Calculated properties

[MACE-MPA-0 (machine-learned potential)] monoclinic palladium platinum zinc oxide (Pd2PtZn2O8) (C2/m, no. 12): formation energy = -0.85 eV per atom
[RPA@PBEsol] YMnNi4 (F-43m) (remark: doubtful: it includes the strain energy of another functional's geometry): formation energy = -0.31 eV per atom
[r2SCAN+rVV10] Hf2ZrS3Te3 (P3m1): formation energy = -1.41 eV per atom
[r2SCAN meta-GGA] hexagonal cerium nickel silicide (CeNiSi) (P63/mmc, no. 194): formation energy = -0.75 eV per atom
[DFT (PBEsol)] SrBa4Se4S (Immm): formation energy = -2.05 eV per atom
[DFT (PBEsol)] Zn2La3YO8 (Amm2): formation energy = -2.83 eV per atom
[optPBE-vdW] rhombohedral intermetallic Mg3Pt2In2 (R-3m, no. 166): formation energy = -0.56 eV per atom
[vdW-DF2] rhombohedral barium zinc silicide (BaZn2Si) (R3m, no. 160) (remark: doubtful: it includes the strain energy of another functional's geometry): formation energy = -0.14 eV per atom
[r2SCAN meta-GGA] LaMnNP (P4/nmm), spins ferromagnetic (remark: doubtful): formation energy = -1.27 eV per atom
[DFT (PBEsol)] Y3Ni4Si4 (Immm): formation energy = -0.84 eV per atom
[PET-OMat-S (machine-learned potential)] TiRuNi2Ge2 (P4mm): formation energy = -0.35 eV per atom
[r2SCAN meta-GGA] trigonal francium potassium sodium phosphide (FrKNaP) (P-3m1, no. 164): formation energy = -0.37 eV per atom
[DFT (PBEsol)] rhombohedral intermetallic Co2Cu5Al (R-3m, no. 166): formation energy = 0.08 eV per atom
[DFT-LDA] Sr2AlSbO6 (Fm-3m) (remark: doubtful: it includes the strain energy of another functional's geometry): formation energy = -2.90 eV per atom
[MACE-MPA-0 (machine-learned potential)] trigonal HfAlCN (P3m1, no. 156): formation energy = -0.55 eV per atom
[PET-OMat-S (machine-learned potential)] UNiSn2 (P4/nmm) (remark: not the ground state): formation energy = -0.17 eV per atom
[r2SCAN meta-GGA] orthorhombic intermetallic NbNi5Mo6 (Immm, no. 71) (remark: doubtful: the reference from which the result counts may be unsound): formation energy = 0.23 eV per atom
[WC] β-NiC2O4 (remark: doubtful: it includes the strain energy of another functional's geometry): formation energy = -1.03 eV per atom; vs measured: formation enthalpy = -855.1 kJ/mol (powder)
[PET-MAD-S 1.6 (machine-learned potential)] triclinic Mg4Sn3GeN8 (P1, no. 1): formation energy = -0.58 eV per atom
[rev-vdW-DF2] trigonal Sn3HfS3Se5 (P3m1, no. 156): formation energy = -0.67 eV per atom
[DFT (PBEsol)] tetragonal intermetallic MoFeIr2 (P4/mmm, no. 123): formation energy = -0.21 eV per atom
[PET-OMat-S (machine-learned potential)] rhombohedral Pb4CdS2Se3 (R3m, no. 160): formation energy = -0.53 eV per atom
[MS1] W4GaTe4Se4 (F-43m): formation energy = -0.26 eV per atom
[HSE06 hybrid DFT] V2MoSi2 (P4/mbm): formation energy = -0.51 eV per atom
[DFT (PBEsol)] orthorhombic IrSbTe (Pmn21, no. 31): formation energy = -0.42 eV per atom
[DFT (PBEsol)] LuSc5SiSe3S2 (Cm): formation energy = -1.66 eV per atom
[r2SCAN meta-GGA] ZrPt7 (Fm-3m): formation energy = -0.52 eV per atom
[r2SCAN+SOC] orthorhombic yttrium titanium nitride (Y2TiN3) (Cmmm, no. 65): formation energy = -1.76 eV per atom
[MACE-MPA-0 (machine-learned potential)] trigonal Ga4NP2As (P3m1, no. 156): formation energy = -0.24 eV per atom
[r2SCAN+rVV10] SnZn4Se4Te (R3m): formation energy = -0.44 eV per atom
[DFT (PBEsol)] tetragonal intermetallic Hf5RhNi4 (P4/mmm, no. 123): formation energy = -0.51 eV per atom
[r2SCAN-L] trigonal rubidium indium molybdenum oxide (RbInMo2O8) (P-3m1, no. 164) (remark: doubtful: it includes the strain energy of another functional's geometry): formation energy = -2.10 eV per atom